[PET-OMAD-S (machine-learned potential)] YLuOs4Si4 (Cmmm, no. 65): bulk modulus = 165 GPa
[PBEsol+D3] LuAl2Si2 (P-3m1, no. 164), under biaxial strain of +1.6% in the (0001) plane, other dimensions fixed: DOS within ~0.2 eV of EF = 0.280 states/eV per atom, energy relative to the unstrained structure = 5.364 meV atom⁻¹, direction-averaged in-plane stress σip (positive for tension) = 3.070 GPa
[r2SCAN meta-GGA] V3IrPt2 (C2/m, no. 12): DOS within ~0.2 eV of EF = 0.692 states/eV per atom
[DFT (PBEsol)] La2ScSi2 (Immm, no. 71): atomic volume = 24.6 Å^3/atom
[r2SCAN meta-GGA] Ga3NAs2 (I-4m2, no. 119): volumetric mass density = 5.621 g/cc, average nearest-neighbour interatomic distance = 2.245 angstrom, unit-cell parameter a = 3.751 angstrom, c-axis lattice parameter = 15.66 angstrom, mean bond length between the N site and its 4 nearest neighbours = 2.103 angstrom
[DFT-LDA] PtTe (R-3m, no. 166), -1.2% uniaxial deformation along [1-100]: DOS within ~0.2 eV of EF = 0.470 states/eV per atom, ⟨vF⟩ = 7.881 10⁵ m/s
[DFT (PBEsol)] VNO (I41md): atomic volume = 10.7 Å^3/atom
[HSE06 hybrid DFT] YAlCO (P63mc, no. 186): computed electronic band gap = 2.23 eV
[MS0] HfTi2Fe (Immm, no. 71): DOS within ~0.2 eV of EF = 0.848 states/eV per atom, ⟨vF⟩ = 2.629 10⁵ m/s
[PBEsol+DMFT] Hf2Ti3MoN6 (P-3m1, no. 164): maximum long-time d-shell magnetic moment in the paramagnetic phase = 0.200 Bohr magnetons, largest instantaneous d-electron local moment = 1.674 Bohr magnetons, quasiparticle mass enhancement = 1.168
[r2SCAN+rVV10] Ti2V2CN3 (Pm, no. 6): DOS within ~0.2 eV of EF = 0.344 states/eV per atom
[WC] Ba2LaRuO6 (R-3, no. 148), +1% uniaxial deformation along [11-20] (remark: not the ground state): total magnetic moment per atom = 0.30 Bohr magnetons per atom
[r2SCAN meta-GGA] SrHf2Pt2 (I4/mmm, no. 139): DOS within ~0.2 eV of EF = 0.555 states/eV per atom, intraband plasma frequency ωp (isotropic average) = 3.381 eV, in-plane Drude plasma frequency = 3.538 eV, intraband plasma energy for polarisation parallel to the c axis = 3.040 eV, ⟨ρλ⟩ (orientational average) = 19.73 10⁻¹⁶ Ω m², product of resistivity and electron mean free path in the ab plane = 18.34 10⁻¹⁶ Ω m²
[MS2] InBPSb (R3m, no. 160): DOS within ~0.2 eV of EF = 0.217 states/eV per atom
[r2SCAN meta-GGA] Sc2InAl2N5 (C2/m, no. 12), biaxial ε∥ = -1%, (001) plane: maximum first-shell N–neighbour separation r_max = 2.383 angstrom, perpendicular strain ε⊥ along the (001) normal = 0.667 %
[HSE12s] Z-phase TaCrN (P4/nmm, no. 129): computed electronic band gap = 0.00 eV
[r2SCAN meta-GGA] Ti2Nb4NiRu5 (I4/mmm, no. 139): DOS within ~0.4 eV of EF = 0.792 states/eV per atom, Γ-point frequency of the computational cell's topmost phonon branch = 299.0 cm⁻¹
[DFT (PBEsol)] ordered Ti1.5Hf0.5Cu (P4/mmm, no. 123): DOS within ~0.2 eV of EF = 1.118 states/eV per atom, spin polarization near the Fermi level = 1.89 %, shear modulus (VRH average) = 48.68 GPa, E_Hill = 129.8 GPa, c11 = 186.1 GPa, c12 = 86.97 GPa
[DFT (PBEsol)] Ca2Nb2O7 (C2/m, no. 12) (remark: without LO-TO splitting): highest-frequency Γ mode without LO–TO splitting = 868 cm⁻¹
[PET-OMat-S (machine-learned potential)] Ba2Sr3LaCa6 (I4mm, no. 107) (remark: doubtful: the cell and its end members may not have kept one structure): formation energy referenced to the P4/mmm phases of BaSr2Ca3 and BaLa2Ca3 = 11.38 meV atom⁻¹
[AM05] L12 CrPt3 (Pm-3m), +2.25% biaxial strain in the (110) plane: total magnetic moment per atom = 0.66 Bohr magnetons per atom [experiment: CrPt3 (Pm-3m): net moment = 0.63 μB/atom (from the magnetisation, on an annealed alloy)]
[PET-OMAD-S (machine-learned potential)] AgNb2B6 (P6/mmm): E_f = -0.27 eV atom⁻¹
[SCAN+rVV10] TiTa2W3 (P-3m1): computed electronic band gap = 0.00 eV
[HSE06 hybrid DFT] RbKHgP (P63mc, no. 186): lowest optical phonon frequency at Γ (imaginary shown as negative) = -89.67 cm⁻¹